Simulation summary

* RhLi$_2$GeO$_6$ in No. 34: DFT (r2SCAN) net magnetization 0.00 μB/atom
* NaFeGa4O8 in Pm: r²SCAN+U shear modulus 73 GPa, Young modulus 192 GPa
* Y5Pb3 in P63/mcm: r²SCAN+rVV10 ΔH$_f$ -0.76 eV per atom; vs measured: formation enthalpy = -519 kJ/mol (give or take 0.037, by direct synthesis calorimetry)
* Cu3VO6 in P21/c: DFT (r2SCAN) highest magnetic moment on any atom 0.88 Bohr magnetons, μ_0M_s 0.00 T, energetic preference for ferromagnetism over the lowest-lying alternative ordering -32 meV per magnetic atom
* CoAlO3 in P21/c, no spin: r²SCAN+U ΔH$_f$ -2.14 eV per atom
* AlPO$_4$ in No. 62: DFT (r2SCAN) ΔH$_f$ -2.80 eV per atom; vs measured: AlPO4 (phase not stated): formation enthalpy = -1733 kJ/mol, or -2.994 eV/atom (298 K)
* Sr$_4$Sb$_2$O$_9$ in No. 14: DFT (r2SCAN) calculated E$_g$ 2.77 eV
* MoSc$_2$N in No. 11: DFT (r2SCAN) average volume per atom 16.0 Å^3/atom
* RhBa$_3$Se$_5$ in No. 2: DFT (r2SCAN) net magnetization 0.00 μB/atom
* Bi$_2$LaNa$_3$Se$_6$ in No. 12, light: 520, lifetime: 1, gap: HSE06, bands: semilocal: HSE06, with r²SCAN's spin-orbit correction calculated band-gap energy (E$_g$) in the PV cell 1.93 eV
* NiYLaS$_5$ in No. 11: r²SCAN+rVV10 net magnetization 0.00 μB/atom
* PtO in No. 47: DFT (r2SCAN) ΔH$_f$ -0.37 eV per atom; vs measured: PtO (P42/mmc): formation enthalpy = -71.6 kJ/mol (298 K)
* In$_2$GeTe$_4$ in No. 1: r²SCAN+rVV10 ΔH$_f$ -0.24 eV per atom
* TiSe$_2$ in No. 160: r²SCAN+rVV10 ΔH$_f$ -1.26 eV per atom
* Mo$_2$TiN$_4$ in No. 58: DFT (r2SCAN) ΔH$_f$ -1.04 eV per atom
* LiTi3CN3 in Pm-3m: DFT (r2SCAN) ΔH$_f$ -1.38 eV per atom